{"formula": "Rb2MgH4", "sg": "I4/mmm", "case": "on the lattice of Cs2MgH4", "xc": "evGW@r²SCAN", "theoretical E_gap [eV]": 6.22}
{"formula": "ordered Mg0.5Zn0.5S", "sg": "P3m1, trigonal", "case": "+2.4% biaxial strain in (0001), no Poisson relaxation", "xc": "HSE06", "theoretical E_gap [eV]": 3.44}
{"formula": "chalcopyrite CuBS2", "experiment": "band gap = 3.61 eV (powder, UV-Vis diffuse reflectance)", "xc": "LDA", "theoretical E_gap [eV]": 1.66}
{"formula": "AuIn3P2Te2", "sg": "P-4m2", "xc": "HSE06", "theoretical E_gap [eV]": 0.18}